Ge₂Si₃Sn (P3m1); DFT-r2SCAN; unit-cell parameter a: 4.034 Å; c: 9.876 Å
GeIn₂O₇Si (Cm), magnesium replacing indium, doped with 16.7% magnesium; DFT-PBEsol; unit-cell parameter a: 6.493 Å; cell length b: 8.815 Å; c: 4.868 Å; mean distance between the dopant and its 6 nearest neighbours: 2.109 Å; ΔV_atom/V_atom: -0.810 %
HfO₄Si (I4₁/amd), tantalum replacing hafnium, 1 out of 6; DFT-PBE; unit-cell parameter a: 6.627 Å; c: 5.988 Å; mean distance between the dopant and its 8 nearest neighbours: 2.180 Å; ΔV_atom/V_atom: -0.102 %
FeNiB2 (Pmn21), Mn substituting for Fe, 25% Mn; DFT-PBE; unit-cell parameter a: 2.962 Å; cell length b: 5.431 Å; c: 3.979 Å; mean distance between the dopant and its 7 nearest neighbours: 2.132 Å; ΔV_atom/V_atom: 1.183 %
AuCrS₂ (R3̄m); DFT-PBE; unit-cell parameter a: 3.553 Å; c: 21.35 Å; vs observed: a = 3.502, c = 21.531 Å (powder X-ray diffraction)
NiPdSi (P31m); DFT-PBE; unit-cell parameter a: 6.151 Å; c: 3.508 Å
Mg₄O₅Zn (C2/m), chlorine replacing oxygen (next to 5 Mg and 1 Zn), 1 out of 15; DFT-PBEsol; unit-cell parameter a: 10.13 Å; cell length b: 3.060 Å; c: 7.489 Å; mean distance between the dopant and its 6 nearest neighbours: 2.381 Å; ΔV_atom/V_atom: 7.326 %
rock salt MgS (Fm3̄m), arsenic replacing sulfur, doped with 6.25% arsenic; DFT-r2SCAN; unit-cell parameter a: 5.226 Å; mean distance between the dopant and its 6 nearest neighbours: 2.656 Å; ΔV_atom/V_atom: 1.305 %
TiFeO3 (R3c), Ni substituting for Fe, 1 in 8; DFT-PBE; unit-cell parameter a: 5.098 Å; c: 13.87 Å; mean distance between the dopant and its 6 nearest neighbours: 2.079 Å; ΔV_atom/V_atom: -0.122 %
Fe₃Ni₃O₈ (R3̄m); DFT-PBEsol (remark: doubtful); unit-cell parameter a: 5.569 Å; c: 14.38 Å; density: 6.083 g/cc; avg. NN distance r_NN: 1.898 Å; mean Fe–neighbor distance (6 nearest neighbors): 1.909 Å
pyrargyrite Ag₃S₃Sb (R3c), silicon replacing antimony, 1 out of 4; DFT (LDA); unit-cell parameter a: 10.12 Å; c: 9.395 Å; mean distance between the dopant and its 3 nearest neighbours: 2.250 Å; ΔV_atom/V_atom: -2.885 %
CuFe2O4 (I41/amd), Na substituting for Cu, 1 in 4; DFT-PBEsol; unit-cell parameter a: 5.713 Å; c: 8.174 Å; mean distance between the dopant and its 4 nearest neighbours: 2.080 Å; ΔV_atom/V_atom: 2.122 %
BiCa₂NbO₆ (Amm2), lead replacing calcium, 1 out of 8; DFT-r2SCAN; unit-cell parameter a: 7.490 Å; cell length b: 5.992 Å; c: 9.305 Å; mean distance between the dopant and its 5 nearest neighbours: 2.584 Å; ΔV_atom/V_atom: -0.646 %
P, arsenic at a substitutional site in a sheet, biaxial ε_∥ = +0.8%, doping level 1 in 32; DFT-PBE; unit-cell parameter a: 3.326 Å; cell length b: 4.660 Å; separation of the outermost nuclei along the surface normal: 2.298 Å; mean distance between the dopant and its 3 nearest neighbours: 2.378 Å; relative change in area per atom: 0.000 %
CGeSiSn (R3m), bismuth replacing tin, 1 out of 7; DFT-PBEsol; unit-cell parameter a: 3.757 Å; c: 18.38 Å; mean distance between the dopant and its 3 nearest neighbours: 2.464 Å; ΔV_atom/V_atom: 1.895 %
CHf, thin film exposing the (001) face, ~12 Å thick; DFT-PBEsol; unit-cell parameter a: 3.264 Å; avg. NN distance r_NN: 2.266 Å; separation of the outermost nuclei along the surface normal: 9.252 Å
MoP₂ (C2/m); DFT-PBE; unit-cell parameter a: 8.509 Å; cell length b: 3.164 Å; c: 7.510 Å; density: 5.943 g/cc; avg. NN distance r_NN: 2.399 Å; β angle of the conventional unit cell: 119.2 °; vs observed: c = 7.472 Å (X-ray diffraction, on the paper's own axes)
RuSeTe (Pmn21); DFT-PBE; unit-cell parameter a: 3.939 Å; cell length b: 5.128 Å; c: 6.249 Å
B2 FeTi, cobalt replacing iron, doped with 12.5% cobalt; DFT-PBEsol; unit-cell parameter a: 2.922 Å; mean distance between the dopant and its 8 nearest neighbours: 2.536 Å; ΔV_atom/V_atom: 0.179 %
B2 MnNi, platinum replacing nickel, doped with 12.5% platinum; DFT-PBEsol; unit-cell parameter a: 2.901 Å; mean distance between the dopant and its 8 nearest neighbours: 2.565 Å; ΔV_atom/V_atom: 3.259 %
Al₂As₃In (P3m1); DFT-PBEsol; unit-cell parameter a: 4.099 Å; c: 20.25 Å; density: 4.434 g/cc; avg. NN distance r_NN: 2.487 Å; mean As–neighbor distance (4 nearest neighbors): 2.519 Å
Ge₇Si₆Sn (R3), bismuth replacing germanium (site 3 of 3), 1 out of 21; DFT-PBEsol; unit-cell parameter a: 10.56 Å; c: 9.762 Å; mean distance between the dopant and its 4 nearest neighbours: 2.714 Å; ΔV_atom/V_atom: 1.483 %
LaAlO3 (Imma); DFT-PBEsol; unit-cell parameter a: 5.339 Å; cell length b: 7.539 Å; c: 5.362 Å; density: 6.583 g/cc; avg. NN distance r_NN: 2.010 Å; mean Al–neighbor distance (6 nearest neighbors): 1.899 Å; vs observed: LaAlO3 (perovskite, R-3c): density = 6.532 g/cm³ (from unit-cell volume)
HfO₄Ti (P4̄2₁m); DFT-PBEsol; unit-cell parameter a: 4.710 Å; c: 6.163 Å; density: 7.054 g/cc; avg. NN distance r_NN: 1.969 Å; shortest interatomic contact: 1.938 Å; vs observed: HfO4Ti (Pbcn): density = 7.21 g/cm³